Computed values

r2SCAN meta-GGA predicts that CoNi3Pt2 in P-3m1 has an E_form of -0.02 eV atom⁻¹. the study of doping limits (r²SCAN, against HSE06's band edges) predicts that Al1 Ga1 Mg1 O4 in P4₁22 has an E_pin(p-type) − E_VBM of 2.19 eV. r²SCAN+U predicts that Co1 Hf1 La2 O6 in P2₁/c has an average volume per atom of 13.3 Å^3/atom. r2SCAN meta-GGA gives the (11-20) surface of ScTaFe4 in P-6m2 a surface energy γ of 2.55 J m⁻². HSE06+D3 gives F3 Pb1 in R3̄ an E_form of -2.12 eV atom⁻¹. r2SCAN meta-GGA predicts that the (11-22) surface of W2N3 in P63/mcm has an E_vac − EF of 4.71 eV. HSE06 hybrid DFT gives Al2 B2 Ba1 O7 in Cmcm a calculated direct gap Eg^dir of 5.64 eV. As measured, Al2 B2 Ba1 O7 (R32) has an optical gap of 6.19 eV. r2SCAN meta-GGA predicts that HfZrNi2 in Pmma has a √⟨v_F²⟩ of 4.03 10⁵ m/s, a plasma energy along the a direction of 3.29 eV, an unscreened plasma frequency along b of 4.17 eV and a c-axis plasma frequency of 3.35 eV. r²SCAN+rVV10 predicts that Mo1 Se1 Te1 in P6̄m2 has an E_form of -0.50 eV atom⁻¹. r²SCAN, against HSE06's band edges gives interstitial hydrogen in Be1 Hg1 Te2 in I4̄2d a donor CTL below the CB minimum of 0.84 eV, an acceptor level above the VBM of 1.00 eV, a deepest defect energy level (above the VBM or below the CBM, whichever is closer) of 0.84 eV and an E_f(H_i⁺, EF = E_VBM) of 1.05 eV. r2SCAN meta-GGA predicts that MgHf12PbGe4C6 in P-6 has an average volume per atom of 16.5 Å^3/atom. HSE06 hybrid DFT gives LaYO3 in Ibca a calculated direct gap Eg^dir of 5.24 eV, a calculated band-gap energy (incl. SOC) of 5.22 eV, a ρ of 5.55 g/cm³ and a formation energy ΔEcp relative to the most competing phases of 32 meV atom⁻¹. r2SCAN meta-GGA gives Al1 Ge1 Mg1 O6 Y1 in C2 a shear modulus of 68 GPa and an elastic modulus (E) of 173 GPa. r2SCAN meta-GGA predicts that the (20-21) surface of Ca26ThC27Se9 in P3m1 has a surface energy γ of 0.78 J m⁻². r2SCAN meta-GGA gives Fe3 Mn1 N4 in R3m an E_form of -0.22 eV atom⁻¹. r²SCAN+rVV10 gives Ag1 F7 Hf1 in P2₁ a bulk elastic modulus of 40 GPa. r²SCAN0 gives Ba7 Br48 Ca16 Hg1 in P31m (no spin) a calculated Eg of 4.28 eV. r2SCAN meta-GGA gives La2 O7 Zr2 in Fd3̄m a bulk elastic modulus of 170 GPa. In experiments on it, the bulk modulus is 171 GPa (pyrochlore, 298 K, value for fully dense material, ultrasonic pulse-echo). r²SCAN+rVV10 predicts that BSI in Pca21 has an average volume per atom of 22.1 Å^3/atom. HSE06 hybrid DFT predicts that O10 Sn4 Ti1 in P1̄ has a calculated Eg of 3.78 eV. HSE06 hybrid DFT predicts that Cs3Al3Sb4 in P21/c has a calculated direct gap Eg^dir of 1.57 eV and a calculated band-gap energy (incl. SOC) of 1.45 eV. r2SCAN meta-GGA gives Al2 Ge2 Mg1 in P3̄m1 a net spin moment of 0.00 μB per atom. r2SCAN meta-GGA predicts that Zr4O11H6 in C2 has an E_form of -2.55 eV atom⁻¹. r2SCAN meta-GGA predicts that As8 Ge6 Mg1 Zn2 in P4₃32 has a bulk elastic modulus of 50 GPa. r²SCAN+U predicts that SrMg11Ni24O36 in Cmmm has an average volume per atom of 9.4 Å^3/atom. r²SCAN+rVV10 predicts that Cs₃Mg₃CH₃Br₈ in Ama2 has a bulk elastic modulus of 19 GPa. HSE06 hybrid DFT predicts that Ba3 Nb32 O56 V1 in P1 has a calculated Eg of 0.76 eV. RPA, on RPBE's structures gives a (131)-oriented Ge2 Zr1 surface in Cmcm a ΔE_ads of CO at the RPA level of -0.90 eV. r2SCAN meta-GGA predicts that O5 Sr3 Tl4 in C2/m has a bulk elastic modulus of 32 GPa. r2SCAN meta-GGA gives a (112̄2)-oriented Cu1 Ho3 Se7 Si1 surface in P6₃ a surface energy γ of 0.62 J m⁻². r2SCAN meta-GGA gives Co2 Fe1 Si3 in Cmmm a net spin moment of 0.36 μB per atom. r2SCAN meta-GGA gives Al1 Nb1 O6 Pb2 in Fm3̄m a ρ of 8.66 g/cm³ and a crystal binding energy relative to isolated atoms of 5.62 eV atom⁻¹.